First-principles data

formula & space group & case & observed & theory & remark & V/N [Å³/atom] \\
\hline
Ag$_3$Ti & Pm$\bar{3}$m & - & - & MACE-MPA-0 (machine-learned potential) & - & 17.9 \\
HfN$_2$Zr & P4/mmm & +2% uniaxial strain along [100] & - & SevenNet-0 (machine-learned potential) & - & 12.1 \\
SnGe2O6 & C2 & -1% biaxial strain in the (010) plane & - & DFT-LDA & doubtful: it relaxed to a cell whose proportions differ from the given one's by over 8% & 12.9 \\
BrF$_5$K$_2$Os & I4mm & - & - & SevenNet-l3i5 (machine-learned potential) & - & 20.4 \\
NiTe$_2$ & P6$_3$/mmc & - & NiTe2 (P-3m1): volume = 22.94 Å³/atom (diffraction) & PBE+D3(BJ) & - & 22.5 \\
Ge$_2$Pb$_2$Se$_3$Te$_3$ & Cm & - & - & DFT (PBE) & - & 29.4 \\
As$_6$GaIn$_7$Sb$_2$ & Pm & +0.8% biaxial strain in the (100) plane & - & PET-OMat-S (machine-learned potential) & - & 30.8 \\
C$_2$SiW & Cm & - & - & r2SCAN meta-GGA & - & 11.6 \\
AlLaO$_6$PbTi & F$\bar{4}$3m & +3% uniaxial strain along [001] & - & DFT (PBEsol) & - & 11.5 \\
PdPtSe$_2$Te$_2$ & P2/m & - & - & DFT-LDA & - & 21.5 \\
HfO$_4$V & P4/mmm & at 6 GPa & - & DFT (PBEsol) & - & 9.4 \\
GaSnTi$_6$ & P$\bar{6}$m2 & - & - & DFT (PBEsol) & - & 16.6 \\
AlGa$_3$P$_2$Sb$_2$ & Fmm2 & - & - & DFT (PBE) & - & 25.2 \\
Al$_2$Ni & P$\bar{3}$m1 & -1.6% uniaxial strain along [0001] & - & rev-vdW-DF2 & - & 13.7 \\
AlCuTe$_2$ & I$\bar{4}$2d & - & - & PBE+D3 & - & 27.2 \\
Co$_2$Hf$_3$Si$_3$ & Cmcm & +2% biaxial strain in the (001) plane & - & DFT (PBE) & - & 15.7 \\
RuPtCu2Al8 & C222 & -1.5% biaxial strain in the (001) plane & - & DFT-LDA & - & 14.6 \\
FeI$_3$O$_9$ & P6$_3$ & +0.8% uniaxial strain along [0001] & - & SevenNet-0 (machine-learned potential) & not the ground state & 15.8 \\
HgS$_2$Se$_2$Zn$_3$ & Cm & -1.5% uniaxial strain along [100] & - & MACE-MPA-0 (machine-learned potential) & - & 23.4 \\
YSc3AlInAs6 & Pmm2 & - & - & DFT (PBEsol) & - & 21.0 \\
K2AgAlCl6 & Fm-3m & - & - & PET-MAD-S 1.6+D3(BJ) (machine-learned potential) & - & 24.8 \\
marcasite-type FeSe2 & Pnnm & -1.2% uniaxial strain along [010] & unstrained FeSe2 (Pnnm): volume = 16.52 Å³/atom (198 K, diffraction) & DFT (PBE) & doubtful & 16.5 \\
rock-salt GeSe & Fm-3m & - & GeSe (Pnma): volume = 22.57 Å³/atom (diffraction) & PBE+SOC & - & 22.7 \\
GeO$_2$Zn & Cm & - & - & rev-vdW-DF2 & - & 13.3 \\
O$_8$Si$_3$Ti & R3m & - & - & DFT (PBEsol) & - & 18.7 \\
Cu2PbSiSe4 & I-4 & - & - & PET-OMat-S+D3(BJ) (machine-learned potential) & - & 24.2 \\
antifluorite Na$_2$O & - & - & volume = 14.25 Å³/atom (diffraction) & DFT (PBEsol) & - & 14.1 \\
delafossite CuInO$_2$ & - & +1% biaxial strain in the (0001) plane & unstrained CuInO2 (R-3m): volume = 13.60 Å³/atom (diffraction) & DFT (PBE) & - & 14.3 \\
tetragonal AgI & P4/nmm & -1.5% biaxial strain in the (001) plane & unstrained AgI (P6mm): volume = 34.45 Å³/atom (diffraction) & PBE+D3 & - & 31.5 \\
half-Heusler TaFeSb & F-43m & -3% uniaxial strain along [110] & - & CHGNet 0.3.0 (machine-learned potential) & - & 17.9 \\
HfTeF2 & P4/mmm & - & - & TPSS & - & 23.7 \\
AlO$_3$Sc & Cm & -2.4% uniaxial strain along [100] & unstrained AlO3Sc (Pnma): volume = 9.30 Å³/atom (293 K, diffraction) & DFT (PBEsol) & - & 10.5 \\